Computed values

Q: What does PBEsol give for hexagonal close-packed aluminum (-1% biaxial strain in the (0001) plane)?
A: The atomic volume is 16.3 Å³/atom.
Experimentally, unstrained Al (Fm-3m) has a volume of 16.60 Å³/atom (diffraction).

Task: estimate the PBE result for SnGeSi2O8 in Cmmm.
Answer: CBM effective mass 0.28 m0